Simulation summary

Task: estimate the SevenNet-l3i5 (machine-learned potential) result for NaSbP2 (Fd-3m, cubic) (remark: without LO-TO splitting).
Answer: highest-frequency Γ mode without LO–TO splitting 357 cm-1

Task: estimate the PET-OMAD-S (machine-learned potential) result for ordered Hf0.5Zr0.5SiO4 (C222, orthorhombic) (uniaxial ε_[100] = +1%, ε_⊥ = 0) (remark: without LO-TO splitting).
Answer: highest-frequency Γ mode without LO–TO splitting 875 cm-1
Measurements on unstrained Hf0.5Zr0.5SiO4 (alloy, I41/amd) find a highest zone-centre phonon of 1014 cm⁻¹ (Raman spectroscopy).

Q: What does SevenNet-l3i5 (machine-learned potential) give for LuBiGa2O6 (P-3m1) (remark: without LO-TO splitting)?
A: The highest-frequency Γ mode without LO–TO splitting is 662 cm-1.

Q: What does DFT-LDA give for Be2BiI (P3m1) (remark: doubtful; without LO-TO splitting)?
A: The highest-frequency Γ mode without LO–TO splitting is 608 cm-1.

Q: What does DFT (PBEsol) give for PdAgCuIn (P3m1) (remark: without LO-TO splitting)?
A: The highest-frequency Γ mode without LO–TO splitting is 218 cm-1.

Task: estimate the DFT-LDA result for cubic sodium tantalate (Pm-3m, cubic) (+3% biaxial strain in (001), no Poisson relaxation) (remark: without LO-TO splitting).
Answer: highest-frequency Γ mode without LO–TO splitting 579 cm-1

Task: estimate the DFT (PBEsol) result for the Ni-Fe compound Ni3Fe4 (C2/m, monoclinic) (remark: without LO-TO splitting).
Answer: highest-frequency Γ mode without LO–TO splitting 302 cm-1

Task: estimate the r2SCAN meta-GGA result for marcasite-type osmium diphosphide (+0.8% axial strain in the [010] direction) (remark: without LO-TO splitting).
Answer: highest-frequency Γ mode without LO–TO splitting 531 cm-1

Task: estimate the MACE-MPA-0 (machine-learned potential) result for MgCdZnS3 (magnesium cadmium zinc sulfide) (P3m1, trigonal) (remark: without LO-TO splitting).
Answer: highest-frequency Γ mode without LO–TO splitting 346 cm-1

Q: What does DFT (PBEsol) give for zinc-blende ZnSe (F-43m, cubic) (under biaxial strain of -1% in the (001) plane) (remark: without LO-TO splitting)?
A: The highest-frequency Γ mode without LO–TO splitting is 213 cm-1.
Experimentally, unstrained ZnSe (zinc blende, F-43m) has a highest zone-centre phonon of 205 cm⁻¹ (powder, 300 K, Raman scattering).

Task: estimate the PET-MAD-S 1.6 (machine-learned potential) result for ordered Sn1.5Ge0.5SiN4 (Pm, monoclinic) (remark: without LO-TO splitting).
Answer: highest-frequency Γ mode without LO–TO splitting 973 cm-1

Task: estimate the PET-MAD-S 1.6+D3(BJ) (machine-learned potential) result for Ca2Mg4SbBi3 (Cm, monoclinic) (remark: without LO-TO splitting).
Answer: highest-frequency Γ mode without LO–TO splitting 275 cm-1

Q: What does PET-OMAD-S (machine-learned potential) give for Al4As3Sb (R3m) (-1% biaxial strain in the (0001) plane) (remark: without LO-TO splitting)?
A: The highest-frequency Γ mode without LO–TO splitting is 366 cm-1.

Task: estimate the GFN1-xTB (tight binding) result for BN (P-6m2) (remark: without LO-TO splitting).
Answer: highest-frequency Γ mode without LO–TO splitting 1255 cm-1
In the lab, BN (hexagonal, AA' stacking, P63/mmc) shows a highest zone-centre phonon of 1367 cm⁻¹ (infrared spectroscopy).

Task: estimate the PET-OMat-S (machine-learned potential) result for the Sc-La-Cr-Ga compound ScLaCrGa6 (F-43m, cubic) (remark: without LO-TO splitting).
Answer: highest-frequency Γ mode without LO–TO splitting 262 cm-1

Q: What does rigid-ion Morse (force field) give for titanium orthosilicate (Fmmm, orthorhombic) (remark: without LO-TO splitting)?
A: The highest-frequency Γ mode without LO–TO splitting is 1025 cm-1.

Q: What does DFT (PBE) give for ordered Zr0.5Hf0.5O2 (P-4m2, tetragonal) (+2% biaxial strain in (001), no Poisson relaxation) (remark: without LO-TO splitting)?
A: The highest-frequency Γ mode without LO–TO splitting is 605 cm-1.

Q: What does MACE-MPA-0 (machine-learned potential) give for BaSnTe2 (barium tin telluride) (R-3m, rhombohedral) (remark: without LO-TO splitting)?
A: The highest-frequency Γ mode without LO–TO splitting is 112 cm-1.

Q: What does DFT (PBEsol) give for the Li-Ag-Al compound Li2AgAl (F-43m, cubic) (remark: without LO-TO splitting)?
A: The highest-frequency Γ mode without LO–TO splitting is 405 cm-1.

Q: What does DFT (PBEsol) give for Al2NP (R3m) (+1.5% biaxial strain in the (0001) plane) (remark: without LO-TO splitting)?
A: The highest-frequency Γ mode without LO–TO splitting is 640 cm-1.

Task: estimate the PET-OMat-S (machine-learned potential) result for L21 VFe2Al (uniaxial ε_[001] = -4.5%, ε_⊥ = 0) (remark: without LO-TO splitting).
Answer: highest-frequency Γ mode without LO–TO splitting 424 cm-1

Task: estimate the DFT (PBEsol) result for ScGa2N3 (scandium gallium nitride) (P3m1, trigonal) (remark: without LO-TO splitting).
Answer: highest-frequency Γ mode without LO–TO splitting 688 cm-1

Task: estimate the PET-OMat-S (machine-learned potential) result for CsLaSn2S6 (cesium lanthanum tin sulfide) (P4/mmm, tetragonal) (remark: without LO-TO splitting).
Answer: highest-frequency Γ mode without LO–TO splitting 303 cm-1

Q: What does rVV10 give for InB2N3 (Fmm2, orthorhombic) (remark: without LO-TO splitting)?
A: The highest-frequency Γ mode without LO–TO splitting is 1115 cm-1.